DFT results

[HSE] cubic Co₃PdN (Pm3̄m, No. 221): elastic constant C44 = 48.79 GPa, largest spin moment on one atom = 2.032 μB, Poisson's ratio (Hill average) = 0.374, longitudinal speed of sound in a polycrystal = 5.546 km/s, transverse speed of sound in a polycrystal = 2.485 km/s, elastic Debye temperature = 373.5 K [experiment: Co3PdN (Pm-3m): ordered moment = 1.2 μB (film, for Co, magnetometry)]
[HSE] trigonal HfTi₂SnC₄ (P3m1, No. 156) (remark: doubtful: it includes the strain energy of another functional's geometry): energy of formation = -0.1 eV per atom
[GGA-PBEsol] orthorhombic ScZr₃ (Pmm2, No. 25), on the lattice of YZr3: Drude plasma energy (mean over directions) = 2.780 eV, resistivity times mean free path, ρλ (mean over directions) = 22.98 10⁻¹⁶ Ω m²
[LDA] CaRu2As2 (I4/mmm) (remark: doubtful: it includes the strain energy of another functional's geometry): energy of formation = -0.6 eV per atom